K2S5 (P212121): theory against experiment

Volume. Calculations give 25.4 Å³/atom with r2SCAN+rVV10. Measurements give 26.66 Å³/atom (diffraction).

Density. Calculations give 2.23 g/cm³ with r2SCAN+rVV10. In the lab it is 2.13 g/cm³ and 2.128 g/cm³.

Formation energy. Calculations give -0.723 eV/atom with r2SCAN+rVV10. In the lab it is -469 kJ/mol, or -0.6944 eV/atom (formation enthalpy, powder, 298.15 K, National Bureau of Standards selected value from evaluated thermochemical measurements) and -469 kJ/mol, or -0.694 eV per atom (formation enthalpy, at 298 K, from a table of recommended values).